Calculated properties

Zn3CoMn3O7 (P63) by DFT (r2SCAN) → bulk modulus 135 GPa
Zn7Ge(SH)8Cl8 (P1) by DFT (r2SCAN) → shear modulus 7 GPa, Young's modulus 16 GPa
La2TiIrO6 (P21/c) by DFT (r2SCAN) → shear modulus 49 GPa, Young's modulus 136 GPa
copper(II) sulfate (P-1) by r²SCAN+U+rVV10 → largest atomic moment 0.72 μB, magnetisation 0.00 T, lead of parallel spins over the best other order -9 meV per magnetic atom [measured: CuSO4 (Pnma): ordered moment = 1 μB (for Cu, roughly, by neutron diffraction)]
dysprosium borate (R-3c) by hybrid DFT (HSE06) (remark: 4f levels left out) → calculated band gap 6.92 eV
PdHf7O16 (P1), (021)-oriented surface by DFT (r2SCAN) (remark: may be polar) → surface energy 1.40 J/m²
Zr2Fe2GeSi (Pmn21) by DFT (r2SCAN) → volume 15.8 Å³ per atom
BaSrGeO4 (P212121) by DFT (PBEsol) → energy of formation -2.58 eV per atom
InAl3P4 (P-43m) by DFT (r2SCAN) → electronic permittivity by r2SCAN 7.85
KLaO2 (R-3m), (10-14)-oriented surface by r²SCAN+rVV10 → semilocal ionisation energy 4.06 eV, semilocal electron affinity -0.12 eV
N-phase sodium niobate, (01-15)-oriented surface by r²SCAN+rVV10 → surface energy 1.23 J/m²
3C-silicon carbide (F-43m) by a learned potential, on slabs that it relaxed and DFT didn't → mean surface energy of the equilibrium shape, from slabs that a learned potential relaxed and DFT didn't 3.59 J/m², share of the equilibrium shape on its main form of face, from slabs that a learned potential relaxed and DFT didn't 75 %, flatness of the equilibrium shape, from slabs that a learned potential relaxed and DFT didn't 1, elongation of the equilibrium shape, from slabs that a learned potential relaxed and DFT didn't 1, sphericity of the equilibrium shape, from slabs that a learned potential relaxed and DFT didn't 0.95
Ba5Ru2O9I2 (P63/mmc), (0001)-oriented surface by DFT (r2SCAN) → ionization potential 5.42 eV
Zr7SiAs6 (R-3) by DFT (r2SCAN) → volume 20.3 Å³ per atom
Cu18Co4Te15 (P4mm) by DFT (r2SCAN) → largest atomic moment 2.02 μB, magnetisation 0.00 T, size of the spin polarisation at Fermi level 0.00 %, lead of parallel spins over the best other order -9.9 meV per magnetic atom
TiGe (Pnma) by DFT (PBEsol) → density 6.41 g/cm³, energy above competing phases 31 meV/atom, states at Fermi level 0.23 per eV per atom [measured: TiGe (orthorhombic, Pmm2): density = 5.86 g/cm³]
RhPdZnIn (F-43m), (110)-oriented surface by the study of a molecule's splitting in DFT (r²SCAN, on a path from the gas that only a learned potential relaxed) (remark: on (110)) → barrier to splitting gaseous H2 in r2SCAN 0 eV
InP3 (R-3m), (0001) surface by the study of adsorption in HSE06 (starting from r²SCAN+rVV10's structures) → adsorption energy of H by HSE06 -0.02 eV, adsorption energy of CH3 by HSE06 0.39 eV, adsorption energy of H less that of CH3 by HSE06 -0.41 eV
Ta2NbAl3B12 (P6/mmm) by DFT (r2SCAN) → density 6.94 g/cm³, energy above competing phases 39 meV/atom, states at Fermi level 0.12 per eV per atom
Rb2SnTe3 (C2/m) by r²SCAN+rVV10 → density 4.28 g/cm³, energy above competing phases 33 meV/atom, cohesive energy 2.92 eV/atom
KAg2SbS4 (I-42m) by DD-RSH-CAM with spin-orbit coupling → calculated excess of the least direct gap over the band gap by DD-RSH-CAM 0.89 eV
Zn2Be8Se7S3 (P1), (10-3)-oriented surface by r²SCAN+rVV10 → surface energy 0.65 J/m²
Pb2HfO4 (P42/mbc) by DFT (r2SCAN) → volume 18.1 Å³ per atom
Mo3SiB2 (I-4m2), nonmagnetic calculation by DFT (r2SCAN) → density 8.13 g/cm³, cohesive energy 6.13 eV/atom, states at Fermi level 0.374 per eV per atom